Experiment gives SnCdP2 (I-42d) an electronic permittivity of 10 (chalcopyrite, 300 K, unpolarized, infrared). r2SCAN predicts that chalcopyrite SnCdP2 (I-42d) (lattice parameters and atomic positions from r2SCAN+rVV10) has a high-frequency dielectric constant ε∞ of 10.6.
RPBE gives wolframite WNiO4 a high-frequency dielectric constant ε∞ of 7.61.
B3LYP gives Li2GeO3 (Cmc2_1) a high-frequency dielectric constant ε∞ of 2.76.
As measured, MgKF3 (Pm-3m) has an electronic permittivity of 1.85 (single crystal, infrared reflectivity at room temperature). PBE0 gives perovskite MgKF3 (Pm-3m) a high-frequency dielectric constant ε∞ of 1.98.